DFT results

Formula	Space group	System	Method	Result	measured
Pb2SnSe3	Immm	-	MN15	computed minimum vertical band gap 1.422 eV	Pb2SnSe3 (alloy, Fm-3m): band gap 0.1 eV (film, doped, 2 K, infrared Landau-level magneto-spectroscopy)
MgCd2Cl6	C2/m	-	LDA (VWN)	computed minimum vertical band gap 3.585 eV	-
K3ClBr2	P-3m1	external pressure of 2 GPa	LDA	computed minimum vertical band gap 4.373 eV	-
Zn2GaPN4	I-4	(001) in-plane biaxial strain of +3%, no out-of-plane cell relaxation	HSE06	computed minimum vertical band gap 3.969 eV; total energy per atom referenced to zero strain 24.30 meV per atom; mean biaxial stress (tension positive) 11.44 GPa	-
Ca2PF	Pmmn	(001) in-plane biaxial strain of +3%, no out-of-plane cell relaxation	PBEsol	computed minimum vertical band gap 1.171 eV	-
Ga4AlBN6	R3	-	DD-PBE0+SOC	computed minimum vertical band gap 4.353 eV	-
Ga4PAs2Sb	R3m	-	HSE06	computed minimum vertical band gap 0.423 eV; hole effective mass (harmonic mean over directions) 0.155 m0	-
Bi2Se2Te	Immm	-	GAM	computed minimum vertical band gap 0.535 eV	Bi2Se2Te (alloy, R-3m): band gap 0.25 eV (ARPES at 10-80 K)
cubic AlAs	-	-	evGW0@r2SCAN	computed minimum vertical band gap 3.322 eV	smallest direct gap 2.95 eV (cubic)
ScInCO	P63mc	-	HSE06	computed minimum vertical band gap 1.741 eV	-
Li2BiSbSe4	P2/m	cell parameters taken from Li2BiSbS4	HISS+SOC	computed minimum vertical band gap 0.676 eV	-
Pb2Ca2IBr7	Cm	-	HSE06+D3(BJ)	computed minimum vertical band gap 3.975 eV; hole effective mass (harmonic mean over directions) 0.664 m0; Hill-averaged shear modulus G_H 8.77 GPa; modulus of elasticity (Hill average) 22.54 GPa; Poisson's ratio (Voigt–Reuss–Hill average) 0.285	-